Computed values

At the r2SCAN+rVV10 level, trigonal InGa₃Se₃S in P3m1 (remark: without LO-TO splitting) shows a highest zone-center phonon of 311 cm-1.
According to LDA, an isolated sheet of HfSSe (-0.8% uniaxial strain along a shortest lattice vector) (remark: without LO-TO splitting) has a highest zone-center phonon of 315 cm-1.
According to SevenNet-0 (machine-learned potential), an isolated sheet of GeTe (germanium telluride) (remark: without LO-TO splitting) has a highest zone-center phonon of 145 cm-1.
At the PBEsol level, Ti2CN in P4/mmm (+1.6% uniaxial strain along [100]) (remark: without LO-TO splitting) shows a highest zone-center phonon of 617 cm-1.
At the PET-OMat-S (machine-learned potential) level, trigonal MgCuO₂ in P3m1 (remark: without LO-TO splitting) shows a highest zone-center phonon of 553 cm-1.
At the PET-OMat-S+D3(BJ) (machine-learned potential) level, CdI2-type tin diselenide (remark: without LO-TO splitting) shows a highest zone-center phonon of 247 cm-1.
Experiment gives unstrained GeO2 (rutile, P42/mnm) a highest zone-centre phonon of 870 cm⁻¹ (B2g Raman). According to SevenNet-l3i5 (machine-learned potential), tetragonal germanium dioxide (-0.8% uniaxial strain along [100]) (remark: without LO-TO splitting) has a highest zone-center phonon of 797 cm-1.
According to r2SCAN, triclinic Ag₂H₆SeSO₁₀ in P1 (remark: without LO-TO splitting) has a highest zone-center phonon of 3490 cm-1.
At the optB88-vdW level, rhombohedral Ge₂BiSbTe₅ in R3m (remark: without LO-TO splitting) shows a highest zone-center phonon of 179 cm-1.
According to LDA, SnSi3 in P3m1 (on the lattice of GeSi3) (remark: without LO-TO splitting) has a highest zone-center phonon of 528 cm-1.
At the PBEsol level, an isolated sheet of ordered InSe₀.₅S₀.₅ (+4% uniaxial strain in its plane, at right angles to a shortest lattice vector, other dimensions held) (remark: without LO-TO splitting) shows a highest zone-center phonon of 278 cm-1.
According to PET-OMat-S (machine-learned potential), ZrSiC2 in R3m (+4.5% biaxial strain in the (0001) plane) (remark: without LO-TO splitting) has a highest zone-center phonon of 718 cm-1.
According to PET-MAD-S 1.6 (machine-learned potential), an isolated sheet of SnBiSbSe₄ (remark: without LO-TO splitting) has a highest zone-center phonon of 191 cm-1.
In the lab, BaSi2 (orthorhombic, Pnma) shows a highest zone-centre phonon of 486 cm⁻¹ (film, Raman microscopy). According to PBEsol, cubic BaSi₂ (barium disilicide) in P4₁32 (on the lattice of SrSi2) (remark: without LO-TO splitting) has a highest zone-center phonon of 424 cm-1.
According to MACE-MPA-0 (machine-learned potential), tetragonal HfVO₄ in P4̄m2 (remark: without LO-TO splitting) has a highest zone-center phonon of 638 cm-1.
When HgTe (zinc blende, F-43m) is measured, the highest zone-centre phonon is 116 cm⁻¹ (film, 1.5 K, resonant Raman scattering). At the PBE level, HgTe in P3221 (remark: without LO-TO splitting) shows a highest zone-center phonon of 168 cm-1.
According to GFN1-xTB (tight binding), SnSi4Ge5 in Cm (remark: without LO-TO splitting) has a highest zone-center phonon of 345 cm-1.
According to PBEsol, trigonal InGaPSb in P3m1 (+2.4% biaxial strain in the (0001) plane) (remark: without LO-TO splitting) has a highest zone-center phonon of 320 cm-1.
According to PET-OMat-S (machine-learned potential), an isolated sheet of ScAsSe₂Te (on the lattice of ScSbSe2Te) (remark: without LO-TO splitting) has a highest zone-center phonon of 251 cm-1.
According to MACE-MPA-0 (machine-learned potential), hexagonal close-packed zirconium (+3% biaxial strain in the (10-10) plane, other dimensions held) (remark: without LO-TO splitting) has a highest zone-center phonon of 85 cm-1.
At the PET-OMat-S (machine-learned potential) level, IrCo2NiSi8 in R3m (remark: without LO-TO splitting) shows a highest zone-center phonon of 372 cm-1.
According to PBE, monoclinic ordered Ge₂.₅Sn₀.₅N₄ in Pm (remark: without LO-TO splitting) has a highest zone-center phonon of 894 cm-1.
According to SevenNet-l3i5 (machine-learned potential), trigonal Cu₃SSe₂ in P3m1 (remark: without LO-TO splitting) has a highest zone-center phonon of 322 cm-1.
At the PBEsol level, trigonal B₅AlSb₆ in P3m1 (remark: without LO-TO splitting) shows a highest zone-center phonon of 599 cm-1.